In1 Pb3 Zr5 (space group P6_3/mcm), Cd on the In site, 1 out of 4; SOGGA; electronic DOS in a window of about ±0.4 eV centered on the Fermi energy: 0.686 states/eV per atom
Bi1 Br1 Po1 (space group P3m1), two-dimensional crystal, layer number N = 1; rVV10; mh* (harmonic average over directions): 0.320 mₑ
Cd5 Hg2 S6 Se1 (space group Imm2), neutral S on the Hg site (next to 4 S), 28-atom supercell; r2SCAN+D3(BJ)-ATM (remark: doubtful: the cell, or its vacuum, may be too small for this result); calculated width of the largest electronic gap close to EF: 1.154 eV; calculated highest occupied to lowest unoccupied eigenvalue gap: 1.154 eV
Al2 As2 K1 O1 Rb1 (space group P-1); CAM-B3LYP; calculated band gap: 5.24 eV
Al2 Co3 Si1 (110) (space group P4/mmm), 7.9 Å thick film; LDA; electronic DOS in a window of about ±0.2 eV centered on the Fermi energy: 0.478 states/eV per atom; spin polarization near EF: 3.54 %; maximum site-projected spin moment: 0.145 Bohr magnetons
Hf6IrSb2 (space group P31m), neutral Hf vacancy (14-fold site), 27-atom cell, from the pure elements; r²SCAN; defect formation enthalpy ΔHf: 2.79 eV
Al1 Cu1 Pd1 Zn1 (110) (space group F-43m), 8.4 Å thick film; HSE06 (remark: doubtful: the k-mesh, or the interpolation on it, may be too coarse); work function φ: 4.70 eV
Cs2 H2 Pd1 (space group I4/mmm); MACE-MPA-0 (machine-learned potential); isotropic shear modulus μ (Hill approximation): 3.76 GPa; modulus of elasticity (Hill average): 10.43 GPa; second-order elastic constant C11: 25.92 GPa; second-order elastic constant C12: 12.59 GPa; second-order elastic constant C13: 4.65 GPa; second-order elastic constant C33: 43.09 GPa
scheelite-type LuVO4 (space group I41/a), Ge substituting for O, 1 in 16; B1WC (remark: doubtful); calculated width of the largest electronic gap close to EF: 1.608 eV; vs experimental value: undoped LuVO4 (I41/amd): band gap 3.76 eV (optical absorption)
Fe1 Pd2 Se2 (space group Ibam); HSE06 (remark: doubtful: it includes the strain energy of another functional's geometry); E_form: -0.24 eV per atom
MoSi2-type Au2Al (space group I4/mmm), (101) surface, 12.4 Å film; HISS (remark: doubtful); work function φ: 4.70 eV
Co2 La3 Sn7 (space group P2/m), Pt on the Co site, 1 out of 4; vdW-DF-cx (remark: doubtful: it includes the strain energy of another functional's geometry); substitution energy: -0.97 eV
S2 Si1 (space group P2_1/c), In on the Si site, doped with 6.25% indium; r2SCAN+D3(BJ); unit-cell edge length a: 6.249 angstrom; length of lattice vector b: 7.779 angstrom; cell length c: 5.889 angstrom; average nearest-neighbor distance at the 4-coordinate dopant site: 2.457 angstrom; relative change in volume per atom: 1.215 %
Sr8N4O (space group F-43m), (001) surface, 5.4 Å film; HISS+SOC (remark: doubtful: it includes the strain energy of another functional's geometry); surface energy σ: 0.44 J m⁻²
Ni3 Si1 (space group Pm-3m), Na on the Si site, 1 out of 8; PBEsol; unit-cell edge length a: 3.482 angstrom; average nearest-neighbor distance at the 12-coordinate dopant site: 2.550 angstrom; relative change in volume per atom: 1.809 %
Mo1 N3 Y1 (space group C2/c); PET-OMAD-S (machine-learned potential); E_form: -1.03 eV per atom
Hf5 Si3 Zr1 (space group Amm2); r²SCAN; S-wave velocity of the polycrystalline material: 2.949 km/s; Debye characteristic temperature from elastic data: 364.8 K
Y3PtAuAgIn3 (space group P3); optPBE-vdW; electronic DOS in a window of about ±0.4 eV centered on the Fermi energy: 0.445 states/eV per atom
Al1 Ga3 Te10 (space group P1); r2SCAN+D3(BJ); mean atomic volume: 32.2 Å3/atom
TaPt2 (space group Immm); vdW-DF-cx; calculated band gap: 0.00 eV
Ca1 Cl1 S1 Tl1 (space group R3m); TASK; calculated band gap: 3.95 eV
Au2 I4 Rb1 Tl1 (001) (space group I222), 4.3 Å thick film; HSE06; mean NN distance: 2.830 angstrom; height difference between the highest and lowest nuclei in the film: 3.469 angstrom; minimum atomic pair distance r_min: 2.582 angstrom
Ba2 O5 Rb1 Ta1 (100) (space group Immm), 8.1 Å thick film; LDA; IP: 3.39 eV
Bi1 K1 S1 Se1 (11-20) (space group R3m), 10.4 Å thick film; r²SCAN; calculated band gap: 1.65 eV
Ba2 Br2 Mg1 S2 (space group Fmmm); DD-RSH-CAM; calculated band gap: 4.21 eV
Ti6CSb (space group R-3), Pb substituting for Sb, 1 in 4; r²SCAN; unit-cell edge length a: 8.019 angstrom; cell length c: 7.035 angstrom; average nearest-neighbor distance at the 12-coordinate dopant site: 2.971 angstrom; relative change in volume per atom: 0.568 %
chalcostibite CuSbS2, W on the Cu site, 1 out of 8; PET-OMat-S (machine-learned potential); substitution energy: 2.16 eV
Al3 Ga1 N2 P2 (11-20) (space group P3m1), 5.2 Å thick film; GAM; IP: 5.38 eV
I1 N1 U1 (space group P4/nmm), two-dimensional crystal, layer number N = 1; rVV10 (remark: doubtful); work function φ: 4.46 eV
Ba5 Bi1 Ge2 (space group I4/mcm), neutral Ba monovacancy (14-fold site), 32-atom supercell; r²SCAN; average outward displacement of the defect's nearest neighbors: -0.081 angstrom; largest atomic shift in the host crystal: 0.299 angstrom
Mg2 Sn4 Sr1 (space group P-1), neutral Sr monovacancy, 28-atom supercell; HSE06; electronic DOS in a window of about ±0.4 eV centered on the Fermi energy: 0.308 states/eV per atom
Ca2 Ir1 Mg3 (10-10) (space group P6_3/mmc), 10.2 Å thick film; mBEEF (remark: doubtful: it includes the strain energy of another functional's geometry); surface energy σ: 0.69 J m⁻²